When a (1 1 0) slab of Heusler NbCo2Al (No. 225) (4.2 Å thin film) is calculated with DFT-HSE06, the calculated band gap is 0.00 eV.

We ran rVV10 on neutral antisite S on the Mo sublattice (S_Mo) (site 1 of 2) in ordered TaMoS1.5Se2.5 (No. 156) (supercell size: 36 atoms) and found that its average DOS within approximately ±0.4 eV of the Fermi level is 0.507 states/eV per atom.

We ran DFT-HSE06 on a substitutional Zn impurity at the Mg site (Zn_Mg) in Mg3La3Au2In (No. 157) (1/9 substitution) and found that its average DOS within approximately ±0.4 eV of the Fermi level is 0.617 states/eV per atom.

We ran r²SCAN+SOC on a substitutional Bi impurity at the Sn site (Bi_Sn) (site 1 of 4) in NiAg11Sn4 (No. 25) (1/8 substitution) (remark: doubtful: it includes the strain energy of another functional's geometry) and found that its substitutional energy is 0.35 eV.

When a (0 1 0) slab of Ca2Fe2Ge2N (No. 12) (5.9 Å thin film) is calculated with r²SCAN+rVV10, the average DOS within approximately ±0.2 eV of the Fermi level is 0.365 states/eV per atom, the spin polarization near the Fermi level is 40.48 % and the highest spin moment of any atom is 2.617 μB.

We ran PBEsol+SOC on Ir2Pd2CoNi3Si4 (No. 42) and found that its average DOS within approximately ±0.4 eV of the Fermi level is 0.545 states/eV per atom.

We ran r²SCAN+D3(BJ) on KLiTe (No. 129) and found that its volume is 29.1 Å^3/atom. In the lab, it shows a volume of 30.12 Å³/atom (diffraction).

We ran SOGGA on a substitutional Mo impurity at the Ta site (Mo_Ta) in TaP (No. 109) (1/18 substitution) and found that its substitutional energy is 0.61 eV.

We ran DFT (LDA) on ordered In0.6Ga0.4Te (No. 139) and found that its average DOS within approximately ±0.2 eV of the Fermi level is 0.434 states/eV per atom.

When a (0 1 0) slab of ZnTiO3 (No. 2) (9.7 Å thin film) is calculated with DFT (LDA), the electron affinity (EA) is 4.20 eV.

We ran DFT-PBEsol on ordered ScRh2In0.5Al0.5 (No. 123) and found that its volume is 15.3 Å^3/atom.

When a substitutional Pd impurity at the Ca site (Pd_Ca) in brownmillerite-type Ca2Al2O5 (12.5% Pd doping) is calculated with DFT-PBEsol, the net magnetic moment of the simulation cell (spin only) is 2 μB and the highest spin moment of any atom is 1.192 μB.

We ran r²SCAN+rVV10 on a neutral C interstitial in Fe3Co4 (I4/mmm) (35-atom cell, Fe-rich) (remark: doubtful: it includes the strain energy of another functional's geometry) and found that its defect formation energy is 2.14 eV.

We ran MACE-MPA-0 (machine-learned potential) on orthorhombic Ti3Sn and found that its heat of formation is -0.31 eV per atom.

When neutral antisite Zn on the Hg sublattice (Zn_Hg) (site 1 of 2) in ordered Hg0.5Zn0.5Se (No. 1) (32-atom simulation cell, with respect to the elemental phases) is calculated with DFT-r2SCAN, the defect formation energy is -1.13 eV.

When a substitutional S impurity at the Te site (S_Te) in V3Te2 (No. 139) (1/10 substitution) is calculated with r²SCAN+D3(BJ), the average DOS within approximately ±0.4 eV of the Fermi level is 0.696 states/eV per atom.